formula & space group & case & method & remark & result & experiment \\
\hline
manganosite (manganese(II) oxide) & - & - & r²SCAN & not the ground state & total magnetic moment per atom 2.50 μB/atom & - \\
Mo3Co3Ge2Si & P-6 & - & MACE-MPA-0 (machine-learned potential) & - & ΔH$_{f}$ -0.24 eV atom⁻¹ & - \\
Zr$_{2}$Ni$_{2}$ZnGe & Amm2 & - & PBE & - & maximum distance from Zr to its first-shell neighbors 3.346 Å & - \\
monoclinic FeRuSe2Te2 & P2/m, no. 10 & biaxial ε_∥ = +1%, (100) plane & PET-OMat-S (machine-learned potential) & - & lowest optical phonon frequency at Γ (imaginary shown as negative) 113.4 1/cm & - \\
SmNiFeIn$_{2}$ & I$\bar{4}$m2 & - & PBEsol & - & average volume per atom 20.4 Å^3/atom & - \\
ordered Ge$_{0.5}$Si$_{0.5}$O$_{2}$ & P2$_{1}$ & -0.8% strain applied along the [001] axis & RPBE+D3 & - & conduction-band effective mass 0.63 m0 & - \\
α-zirconium monosilicide & - & +3% biaxial strain parallel to (001) & r²SCAN & - & average volume per atom 18.5 Å^3/atom & unstrained ZrSi (Pnma): volume = 17.41 Å³/atom (diffraction) \\
Mg$_{2}$CdZn$_{3}$O$_{6}$ & P3m1 & +2% biaxial strain parallel to (11$\bar{2}$0) & PBE & - & conduction-band effective mass 0.21 m0 & - \\
ordered Ta$_{0.25}$Nb$_{0.75}$As$_{0.5}$P$_{0.5}$ & Cm & +1% biaxial strain parallel to (001) & PBEsol & - & energy relative to the unstrained structure 2.804 meV per atom; mean in-plane normal stress in the tension-positive convention 2.852 GPa & - \\
OsRuB4 & Pmm2 & -1% biaxial strain in the (001) plane & r²SCAN & - & average DOS within approximately ±0.2 eV of the Fermi level 0.190 states/eV per atom; energy relative to the unstrained structure 3.971 meV per atom; mean in-plane normal stress in the tension-positive convention -7.101 GPa & - \\
MnFe5Co & Cm & +1.5% biaxial strain in the (100) plane & SevenNet-l3i5 (machine-learned potential) & - & average volume per atom 11.6 Å^3/atom & - \\
SrCuSb & P6$_{3}$/mmc & +2% strain applied along the [0001] axis & r²SCAN & - & average volume per atom 26.5 Å^3/atom & - \\
SrFeNO$_{2}$ & P4/mmm & - & PBEsol & - & calculated band gap 0.00 eV & - \\
Ta$_{5}$Al$_{2}$C$_{3}$ & R$\bar{3}$m & - & r²SCAN & - & average DOS within approximately ±0.2 eV of the Fermi level 0.166 states/eV per atom & - \\
MgI$_{2}$ (magnesium iodide) & R$\bar{3}$m & - & PET-MAD-S 1.6+D3(BJ) (machine-learned potential) & - & average volume per atom 33.9 Å^3/atom & MgI2 (P-3m1): volume = 34.18 Å³/atom (150 K, diffraction) \\
Cd$_{2}$HgS$_{2}$Se & Imm2 & - & PBE & doubtful: the gap is so narrow that the bands may be inverted & hole effective mass (harmonic mean over directions) 0.084 m0 & - \\
Mg$_{2}$ZnO$_{3}$ & C2/m & C2/m atomic arrangement with 44% mixed pairs & revTPSS & doubtful: it includes the strain energy of another functional's geometry & configurational energy relative to the ordered C2/m structure containing 50% unlike pairs 2.182 meV per atom & - \\
SiGe & Pmma & - & GFN1-xTB (tight binding) & - & G$_{H}$ 39.13 GPa; E$_{VRH}$ 100.5 GPa; Voigt-Reuss-Hill Poisson ratio ν$_{VRH}$ 0.284; calculated Vickers hardness (empirical relation) 5.909 GPa; v$_{L}$ (polycrystal) 5.984 km/s; speed of sound (shear waves, polycrystal) 3.288 km/s & - \\
BaCa$_{2}$Bi$_{2}$ & P$\bar{3}$m1 & - & PBE & - & average volume per atom 42.4 Å^3/atom & - \\
Zr$_{4}$Al$_{2}$CN & P$\bar{3}$1m & - & BLYP & - & average DOS within approximately ±0.4 eV of the Fermi level 0.366 states/eV per atom & - \\
27R-silicon carbide & - & +2.4% strain applied along the [1$\bar{1}$00] axis & PBEsol & - & mean transverse normal strain -0.343 % & - \\
LiMnF$_{3}$ & P2$_{1}$3 & - & revPBE & not the ground state & largest local spin magnetic moment μ$_{spin}$ 4.654 Bohr magnetons & - \\
Sb$_{2}$Te$_{3}$ (antimony telluride) & - & 2D sheet & r2SCAN+D3(BJ) & - & E$_{vac}$ − E$_{CBM}$ 3.98 eV & - \\
ZnSnS$_{2}$ & P$\bar{6}$m2 & at 1.5 GPa & HSE06@PBE & - & calculated lowest direct bandgap 0.825 eV & - \\
coesite (SiO2) & C2/c & -3% biaxial strain in the (001) plane & MACE-MPA-0 (machine-learned potential) & - & energy relative to the unstrained structure 14.72 meV per atom; mean in-plane normal stress in the tension-positive convention -6.862 GPa & - \\
VSe$_{2}$ (vanadium diselenide) & P$\bar{3}$m1 & lattice parameters set to SnSe$_{2}$ values & PBE+D3(BJ) & doubtful & Fermi velocity averaged over the Fermi surface 1.575 10⁵ m/s & - \\
Mn$_{3}$Fe$_{2}$O$_{5}$ & R$\bar{3}$m & - & PBE+U & - & average DOS within approximately ±0.2 eV of the Fermi level 0.368 states/eV per atom; spin polarization ratio near the Fermi energy -98.61 %; largest local spin magnetic moment μ$_{spin}$ 4.601 Bohr magnetons & - \\
Y$_{6}$AlC$_{2}$Pb & P4/mmm & - & PET-OMAD-S (machine-learned potential) & - & incompressibility 79 GPa & - \\
ordered PbS$_{0.6}$Te$_{0.4}$ & R$\bar{3}$m & +1.6% biaxial strain parallel to (0001) & PBEsol & - & (0001) out-of-plane strain -1.789 % & - \\
Be$_{2}$YNbSi$_{2}$ & P$\bar{3}$m1 & - & MACE-MPA-0 (machine-learned potential) & - & average volume per atom 14.9 Å^3/atom & - \\
PbSnSeTe & P4/mmm & (001) in-plane biaxial strain of +3%, no out-of-plane cell relaxation & PBE & - & calculated band gap 0.00 eV & - \\
Cu2CdZnO4 & Cm & - & PBE & - & total magnetic moment per atom 0.15 μB/atom & - \\